First-principles data

HfZrSr2O6 (space group Amm2) / PBE / crystal density: 6.237 g/cm³ / mean distance to the closest neighbouring atom: 2.184 angstrom / lattice constant a: 8.308 angstrom / cell length b: 5.872 angstrom / unit-cell parameter c: 5.905 angstrom / mean bond length between the Hf site and its 4 nearest neighbours: 2.059 angstrom
Co3Mn3S8 (space group R-3m) / PBE / crystal density: 4.574 g/cm³ / mean distance to the closest neighbouring atom: 2.202 angstrom / lattice constant a: 6.725 angstrom / unit-cell parameter c: 16.63 angstrom / mean bond length between the S site and its 4 nearest neighbours: 2.291 angstrom
Ni5Ir3 (space group Cmm2) / PBEsol (remark: doubtful) / crystal density: 15.17 g/cm³
VWP2Br2 (space group P-6m2) / rev-vdW-DF2 (remark: doubtful) / crystal density: 6.789 g/cm³ / mean distance to the closest neighbouring atom: 2.498 angstrom / lattice constant a: 3.232 angstrom / unit-cell parameter c: 12.34 angstrom / mean bond length between the V site and its 6 nearest neighbours: 2.529 angstrom
Mg4CGe (space group P4/mmm) / PBEsol / crystal density: 2.913 g/cm³ / mean distance to the closest neighbouring atom: 2.515 angstrom / lattice constant a: 4.154 angstrom / unit-cell parameter c: 6.006 angstrom / mean bond length between the C site and its 8 nearest neighbours: 2.489 angstrom
Mn2Rh2SbPb3 (space group Pm) / PBE / crystal density: 10.21 g/cm³ / mean distance to the closest neighbouring atom: 2.718 angstrom / lattice constant a: 5.430 angstrom / cell length b: 4.275 angstrom / unit-cell parameter c: 7.419 angstrom / β (conventional cell): 90.01 deg
AlYO3 (space group P3m1) / PBE+D3(BJ) / crystal density: 4.520 g/cm³ / mean distance to the closest neighbouring atom: 1.963 angstrom / lattice constant a: 3.318 angstrom / unit-cell parameter c: 6.313 angstrom / mean bond length between the Y site and its 6 nearest neighbours: 2.236 angstrom; vs measured: AlYO3 (perovskite, Pnma): density = 5.35 g/cm³ (from unit-cell volume)
In8As5Sb3 (space group Pmm2), Pmm2 site ordering, fraction of unlike pairs = 38% / PBE / crystal density: 5.355 g/cm³ / mean distance to the closest neighbouring atom: 2.729 angstrom / lattice constant a: 4.498 angstrom / cell length b: 9.012 angstrom / unit-cell parameter c: 12.69 angstrom
GeScGaSe4 (space group I-4m2) / PBEsol / crystal density: 5.423 g/cm³ / mean distance to the closest neighbouring atom: 2.656 angstrom / lattice constant a: 5.374 angstrom / unit-cell parameter c: 10.67 angstrom / mean bond length between the Ga site and its 6 nearest neighbours: 2.666 angstrom
Nb (space group Im-3m) / PBE / crystal density: 8.547 g/cm³ / mean distance to the closest neighbouring atom: 2.862 angstrom / lattice constant a: 3.305 angstrom / mean bond length between the Nb site and its 8 nearest neighbours: 2.862 angstrom; vs measured: density = 8.6 g/cm³ (bcc, 293 K), a = 3.3 Å (body-centred cubic, 300 K, X-ray diffraction)
GaIn2Sb3 (space group P3m1) / r2SCAN / crystal density: 5.551 g/cm³ / mean distance to the closest neighbouring atom: 2.754 angstrom / lattice constant a: 4.541 angstrom / unit-cell parameter c: 22.27 angstrom / mean bond length between the Sb site and its 4 nearest neighbours: 2.783 angstrom
PbVH8 (space group Amm2) / PBEsol (remark: not the ground state) / crystal density: 5.300 g/cm³ / mean distance to the closest neighbouring atom: 1.084 angstrom / lattice constant a: 4.547 angstrom / cell length b: 3.631 angstrom / unit-cell parameter c: 10.10 angstrom / average distance from the V site to the atoms in its nearest-neighbour shell: 2.046 angstrom
face-centered cubic Co, ferromagnetic (111) sheets with alternating magnetization / r2SCAN / crystal density: 8.780 g/cm³ / mean distance to the closest neighbouring atom: 2.435 angstrom; vs measured: Co (fcc, Fm-3m): density = 8.8 g/cm³ (298 K)
MgSn (space group Fm-3m) / r2SCAN / crystal density: 4.549 g/cm³ / mean distance to the closest neighbouring atom: 2.966 angstrom / lattice constant a: 5.933 angstrom / mean bond length between the Mg site and its 6 nearest neighbours: 2.966 angstrom
InCoTeSe (space group P3m1) / LDA / crystal density: 7.488 g/cm³ / mean distance to the closest neighbouring atom: 2.575 angstrom / lattice constant a: 3.692 angstrom / unit-cell parameter c: 7.143 angstrom / mean bond length between the In site and its 7 nearest neighbours: 3.190 angstrom
TiZrCa2O6 (space group Fm-3m) / PBEsol / crystal density: 4.181 g/cm³ / mean distance to the closest neighbouring atom: 2.115 angstrom / lattice constant a: 7.942 angstrom / mean bond length between the Ca site and its 12 nearest neighbours: 2.808 angstrom
TlTi3C (space group Pm-3m) / PBEsol / crystal density: 8.015 g/cm³ / mean distance to the closest neighbouring atom: 2.279 angstrom / lattice constant a: 4.209 angstrom / mean bond length between the Tl site and its 12 nearest neighbours: 2.976 angstrom; vs measured: a = 4.209 Å (cubic antiperovskite)
ScB3N4 (space group Amm2) / rVV10 / crystal density: 2.738 g/cm³ / mean distance to the closest neighbouring atom: 1.551 angstrom / lattice constant a: 2.674 angstrom / cell length b: 11.78 angstrom / unit-cell parameter c: 10.28 angstrom / mean bond length between the Sc site and its 3 nearest neighbours: 1.856 angstrom
NbMoRh6 (space group P-6m2) / r2SCAN / crystal density: 11.74 g/cm³ / mean distance to the closest neighbouring atom: 2.697 angstrom / lattice constant a: 5.488 angstrom / unit-cell parameter c: 4.373 angstrom / mean bond length between the Rh site and its 12 nearest neighbours: 2.721 angstrom
PbSi3C4 (space group Pmm2) / PBEsol / crystal density: 5.900 g/cm³ / mean distance to the closest neighbouring atom: 1.929 angstrom / lattice constant a: 3.216 angstrom / cell length b: 6.487 angstrom / unit-cell parameter c: 4.580 angstrom / mean bond length between the Pb site and its 4 nearest neighbours: 2.206 angstrom
AlScTa2O8 (space group I-4) / PBE / crystal density: 7.429 g/cm³ / mean distance to the closest neighbouring atom: 1.898 angstrom / lattice constant a: 4.918 angstrom / unit-cell parameter c: 10.38 angstrom / mean bond length between the Al site and its 8 nearest neighbours: 2.247 angstrom
TiZrN2 (space group P4/mmm) / PBE / crystal density: 6.296 g/cm³ / mean distance to the closest neighbouring atom: 2.224 angstrom / lattice constant a: 3.148 angstrom / unit-cell parameter c: 4.447 angstrom / minimum pair distance r_min around Ti sites: 2.224 angstrom
GaB5N6 (space group P-62m) / r2SCAN+D3(BJ) / crystal density: 3.007 g/cm³ / mean distance to the closest neighbouring atom: 1.487 angstrom / lattice constant a: 4.532 angstrom / unit-cell parameter c: 6.451 angstrom / mean bond length between the Ga site and its 3 nearest neighbours: 1.757 angstrom
HfWC2 (space group R-3m) / LDA / crystal density: 14.69 g/cm³ / mean distance to the closest neighbouring atom: 2.201 angstrom / lattice constant a: 3.133 angstrom / unit-cell parameter c: 15.41 angstrom / mean bond length between the Hf site and its 6 nearest neighbours: 2.255 angstrom
NbTiN2 (space group Pmm2) / PBEsol / crystal density: 6.942 g/cm³ / mean distance to the closest neighbouring atom: 2.164 angstrom / lattice constant a: 2.768 angstrom / cell length b: 2.899 angstrom / unit-cell parameter c: 5.030 angstrom / mean bond length between the Nb site and its 6 nearest neighbours: 2.187 angstrom
TiMgN2 (space group P63/mmc) / PBEsol / crystal density: 4.289 g/cm³ / mean distance to the closest neighbouring atom: 2.115 angstrom / lattice constant a: 2.952 angstrom / unit-cell parameter c: 10.28 angstrom / mean bond length between the Mg site and its 6 nearest neighbours: 2.174 angstrom
WRu3 (space group Pmmm) / PBEsol / crystal density: 14.49 g/cm³ / mean distance to the closest neighbouring atom: 2.671 angstrom / lattice constant a: 2.714 angstrom / cell length b: 3.781 angstrom / unit-cell parameter c: 5.440 angstrom / mean bond length between the Ru site and its 8 nearest neighbours: 2.684 angstrom
CaMnS2 (space group I41/amd) / PBE / crystal density: 3.285 g/cm³ / mean distance to the closest neighbouring atom: 2.672 angstrom / lattice constant a: 7.680 angstrom / unit-cell parameter c: 10.91 angstrom / mean bond length between the S site and its 6 nearest neighbours: 2.722 angstrom
GaCd2CuTe4 (space group Cm) / PBE / crystal density: 5.634 g/cm³ / mean distance to the closest neighbouring atom: 2.684 angstrom / lattice constant a: 14.98 angstrom / cell length b: 4.485 angstrom / unit-cell parameter c: 7.737 angstrom / β (conventional cell): 99.88 deg
V3Si (space group Fm-3m) / PBEsol / crystal density: 5.965 g/cm³ / mean distance to the closest neighbouring atom: 2.538 angstrom / lattice constant a: 5.862 angstrom / mean bond length between the V site and its 8 nearest neighbours: 2.538 angstrom; vs measured: V3Si (A15, Pm-3n): density = 5.67 g/cm³ (fast-neutron irradiated, hydrostatic weighing)
Hf2ZrPb3O9 (space group Cm) / PBEsol / crystal density: 9.374 g/cm³ / mean distance to the closest neighbouring atom: 2.106 angstrom / lattice constant a: 10.26 angstrom / cell length b: 5.844 angstrom / unit-cell parameter c: 7.170 angstrom / β (conventional cell): 90.56 deg
Sc3YLa2O9 (space group P4/mmm) / r2SCAN / crystal density: 5.471 g/cm³ / mean distance to the closest neighbouring atom: 2.172 angstrom / lattice constant a: 4.027 angstrom / unit-cell parameter c: 12.08 angstrom / mean bond length between the Sc site and its 6 nearest neighbours: 2.014 angstrom